DFT results

USb (Fm-3m); rVV10; density of electronic states g(E) within roughly 0.2 eV on either side of the Fermi level: 2.749 states/eV per atom; mean Fermi speed: 0.876 10⁵ m/s; spin polarisation near the Fermi level: 87.53 %; largest on-site spin moment: 2.471 Bohr magnetons [experiment: ordered moment 2.8 μB (NaCl type, for U)]
Ga2Te2ClBr (P-1), 50% unlike-species pairs, P-1 ordering; r²SCAN+D4; cell volume per atom: 32.3 Å³/atom
Ni2Mo3Nb4 (P-3m1); DFT (LDA); calculated bandgap: 0.00 eV
rocksalt ZnS, biaxially strained by -2.4% in the (001) plane; BEEF-vdW; cell volume per atom: 16.6 Å³/atom [experiment: unstrained ZnS (4-layer polytype, P63mc): volume 19.81 Å³/atom (diffraction)]
marcasite RhN2, +1.6% [010] uniaxial strain; r²SCAN-L; density of electronic states g(E) within roughly 0.2 eV on either side of the Fermi level: 0.543 states/eV per atom
TlLa2RbSe4 (P-6m2); rMS-RPBEl; electron effective mass: 1.16 m_e
ZrAu3NaTe4 (P-42m), biaxially strained by -2.4% in the (100) plane; DFT (r2SCAN); cell volume per atom: 29.9 Å³/atom
Rb3CsP2F10 (Pmm2); DFT (r2SCAN); θ_D from the mean sound velocity: 188.8 K
Mo2Re2S7Te (Pm); rVV10; density of electronic states g(E) within roughly 0.4 eV on either side of the Fermi level: 0.538 states/eV per atom; G_Hill: 28.91 GPa; Hill Young's modulus E_H: 72.48 GPa; polycrystalline Poisson's ratio ν (Hill average): 0.254
Fe3Mo (P63/mmc); vdW-DF-cx; total magnetic moment per atom: 0.23 μ_B/atom
Co8Ru4W2MoNb (I4mm), at 7.5 GPa; v2-sregTM; density of electronic states g(E) within roughly 0.4 eV on either side of the Fermi level: 0.791 states/eV per atom
KHBr2 (I4/mcm); MACE-MPA-0 (machine-learned potential); compression modulus: 12 GPa
SnNaAs (P63mc); PET-MAD-S 1.6 (machine-learned potential); formation energy from the elements: -0.42 eV atom⁻¹
SnGa5Ba5 (P-6m2), biaxially strained by -1.2% in the (0001) plane; DFT-PBEsol; density of electronic states g(E) within roughly 0.4 eV on either side of the Fermi level: 0.461 states/eV per atom; E_strain: 1.523 meV/atom; average in-plane stress (σ_xx + σ_yy)/2 (tensile > 0): -0.619 GPa
VSnNb2S8 (Pmm2); DFT (LDA) (remark: doubtful: it includes the strain energy of another functional's geometry); formation energy from the elements: -0.83 eV atom⁻¹
Sn2Ni3Sb (P4/mmm); PET-OMat-S (machine-learned potential); lowest optical phonon frequency at Γ (imaginary shown as negative): -48.17 cm^-1
In3GaP2Bi2 (Amm2), constrained to the In3GaP2Sb2 lattice; DFT (r2SCAN); average nearest-neighbor distance ⟨d_NN⟩: 2.564 Å; average of the 4 shortest interatomic distances from the Bi site: 2.775 Å
Au2SiTe3 (Cm); WC (remark: doubtful: it includes the strain energy of another functional's geometry); formation energy from the elements: 0.22 eV atom⁻¹
C18H8N4O2 (C2/m), at 2 GPa; r²SCAN+D4 (remark: doubtful); electron effective mass: 1.31 m_e
Mg2Hg2S3Te (R3m); DFT-PBEsol (remark: without LO-TO splitting); highest Γ-point phonon frequency: 359 cm^-1
InMgCl5 (Immm); DFT-PBEsol (remark: doubtful); reciprocal of the direction-averaged inverse hole effective mass: 1.984 m_e
GaSc3Se3S3 (R3); DFT (r2SCAN); electron effective mass: 0.98 m_e
Ta2BaK2O7 (I4/mmm), constrained to the K2SrTa2O7 lattice; r²SCAN+rVV10; calculated bandgap: 2.57 eV
C5Cl2BrI2N (P21/c); r²SCAN+D3(BJ); cell volume per atom: 22.3 Å³/atom